DFT results

With PET-OMat-S (machine-learned potential), we obtain for IrAg (space group P-6m2) a ΔHf of 0.4 eV/atom.
Calculations on In2AlP2Sb (space group I-4m2) (in the unit cell of Ga2AlP2Sb) with HSE06@PBE yield a calculated energy gap of 1.4 eV.
In experiments on unstrained YIn3 (L1_2, Pm-3m), the band gap is 0 eV (a metal, no gap). Calculations on AuCu3-type YIn3 (space group Pm-3m) (-4.5% biaxial strain in the (001) plane) with DFT-PBE yield a calculated energy gap of 0.0 eV.
As measured, Nb3Ga (Pm-3n) has a volume of 17.21 Å³/atom (diffraction). With DFT-r2SCAN, we obtain for A15 Nb3Ga an average volume per atom of 17 Å³/atom.